Within r2SCAN+rVV10, In4SbSe3 (I4/mmm) is found to have a volume of 25.4 Å³ per atom.
Within DFT-r2SCAN, Mg2GeO4 (Pnma) is found to have a volume of 10.9 Å³ per atom. When Mg2GeO4 (Fd-3m) is measured, the volume is 10.01 Å³/atom (diffraction).
T2-MgAl2C2 (P-3m1) was studied in DFT-r2SCAN, where its volume equals 11.4 Å³ per atom. As measured, it has a volume of 11.49 Å³/atom (298 K, diffraction).
AgGa24B7N32 (P1) was studied in r2SCANh, where its volume equals 10.4 Å³ per atom.
Cu4MnTe4 (I-42m) was studied in DFT-r2SCAN, where its volume equals 23.3 Å³ per atom.
BaPtSi2 (Pmmn) was studied in revTPSS, where its volume equals 22.1 Å³ per atom.
Within DFT-r2SCAN, Pr5As4Te (Immm) is found to have a volume of 29.2 Å³ per atom.
wurtzite AlN (P63mc) was studied in HSE06+D3, where its volume equals 10.1 Å³ per atom. In experiments on AlN (P63mc), the volume is 10.43 Å³/atom (diffraction).
Li2BaTe2 (I4/mmm) was studied in DFT-r2SCAN, where its volume equals 28.7 Å³ per atom.
In4Zr16CN12 (P63mc) (spin-restricted) was studied in DFT-r2SCAN, where its volume equals 14.5 Å³ per atom.
1T-SnSe2 was studied in rev-vdW-DF2, where its volume equals 26.3 Å³ per atom. Experiment gives SnSe2 (P-3m1) a volume of 25.64 Å³/atom (diffraction).
Within DFT-r2SCAN, Zr3NiGe3 (C2/m) is found to have a volume of 17.4 Å³ per atom.
CdZn3Te4 (I-42m) was studied in DFT-r2SCAN, where its volume equals 30.1 Å³ per atom.
Within DFT-r2SCAN, Cd4Zn11CrSe16 (I222) is found to have a volume of 24.2 Å³ per atom.
Y2FeSbO7 (Imma) was studied in DFT-r2SCAN, where its volume equals 12.2 Å³ per atom.
Within DFT-r2SCAN, YGaGe (P63/mmc) is found to have a volume of 20.6 Å³ per atom.